DFT results

Crystal	System	Method	Atomic volume [Å³ per atom]	expt.
wurtzite cadmium sulfide	+3% biaxial strain in the (0001) plane	GGA-PBE	26.9	unstrained CdS (P63mc): volume = 25.12 Å³/atom (diffraction)